Computed values

## Ni4InGe (P-6m2)
PET-OMat-S (machine-learned potential) results
compression modulus: 158 GPa

## MnTe (P6<sub>3</sub>/mmc, #194)
PBEsol results
compression modulus: 38 GPa
experiment: MnTe (F-43m): bulk modulus 37 GPa (film, from Brillouin-scattering elastic constants)

## Ti<sub>4</sub>CdAlC<sub>2</sub> (P-6m2, #187)
MACE-MPA-0 (machine-learned potential) results
compression modulus: 124 GPa

## CSi<sub>2</sub> (P-3m1, #164)
GFN1-xTB (tight binding) results
remark: doubtful: it relaxed to a cell whose proportions differ from the given one's by over 8%
compression modulus: 135 GPa

## Mg<sub>4</sub>As<sub>2</sub>O<sub>9</sub> (P-3c1, #165)
PET-MAD-S 1.6 (machine-learned potential) results
compression modulus: 162 GPa

## TaMo2CN2 (P-6m2)
PBEsol results
compression modulus: 372 GPa

## SrMgO2 (P4/mmm)
AM05 results
compression modulus: 109 GPa

## Nb<sub>3</sub>AsP<sub>2</sub> (Cm, #8)
PET-MAD-S 1.6 (machine-learned potential) results
compression modulus: 164 GPa

## CrN (I4/mmm)
CHGNet 0.3.0 (machine-learned potential) results
compression modulus: 158 GPa
experiment: CrN (Pnma): bulk modulus 243 GPa (zero-pressure modulus from compression)

## NiCoPt<sub>6</sub> (P4mm, #99)
SevenNet-l3i5 (machine-learned potential) results
remark: not the ground state
compression modulus: 238 GPa

## Co<sub>2</sub>NiCu (I4/mmm, #139)
PET-OMat-S (machine-learned potential) results
compression modulus: 183 GPa

## ordered Hg<sub>0.5</sub>Zn<sub>0.5</sub>S (P3m1, #156)
LDA results
compression modulus: 72 GPa

## Fe (Im-3m), started as bcc
LDA results
compression modulus: 255 GPa
experiment: bulk modulus 170 GPa (α)

## GaBP<sub>2</sub> (P3m1, #156)
vdW-DF-C09 results
compression modulus: 106 GPa

## GaB<sub>4</sub>P<sub>5</sub> (Cm, #8)
PET-OMat-S (machine-learned potential) results
compression modulus: 128 GPa

## bct Sn (I4/mmm, #139), initial structure: I4/mmm
PBEsol results
compression modulus: 56 GPa
experiment: bulk modulus 56.65 GPa (body-centered tetragonal, high-pressure phase, extrapolated to zero pressure, diamond anvil XRD)

## MgZrRuIn (P4mm, #99)
PET-MAD-S 1.6 (machine-learned potential) results
compression modulus: 83 GPa

## ordered CdSe<sub>0.5</sub>Te<sub>0.5</sub> (P3m1, #156)
PET-OMat-S (machine-learned potential) results
compression modulus: 39 GPa

## ordered MgSe<sub>0.75</sub>Te<sub>0.25</sub> (Cm, #8)
SevenNet-0 (machine-learned potential) results
compression modulus: 41 GPa

## wurtzite GaSb
CHGNet 0.3.0 (machine-learned potential) results
compression modulus: 26 GPa
experiment: GaSb (zincblende, F-43m): bulk modulus 58 GPa (low-temperature limit)

## Zr<sub>4</sub>MoN<sub>5</sub> (R-3m, #166)
MACE-MPA-0 (machine-learned potential) results
compression modulus: 238 GPa

## Ti<sub>2</sub>NbVO<sub>8</sub> (Cm, #8)
PET-OMat-S+D3(BJ) (machine-learned potential) results
compression modulus: 168 GPa

## LiAgH<sub>2</sub> (R-3m, #166)
PBEsol results
compression modulus: 40 GPa

## Rb2Ca2AsSb (P4mm)
LDA results
compression modulus: 23 GPa